DFT (PBEsol) predicts that Ga2Te5 (gallium telluride) [I4/m, No. 87] has a formation energy of -0.21 eV/atom.

DFT (r2SCAN) gives GeSi5N8 [F-43m, No. 216] (+1.6% axial strain in the [111] direction) a cell volume per atom of 8.6 Å³ per atom.

In the lab, unstrained Se (P3221) shows a volume of 27.10 Å³/atom (diffraction). r2SCAN+D3(BJ) predicts that trigonal Se [P3121] (-3% biaxial strain in the (10-10) plane) has a cell volume per atom of 26.8 Å³ per atom.

DFT (r2SCAN) gives corundum-type In2O3 ((11-20) biaxial strain, ε = -0.75%) a strain energy per atom of 1.157 meV per atom and an average in-plane normal stress (+ tensile, − compressive) of -1.954 GPa.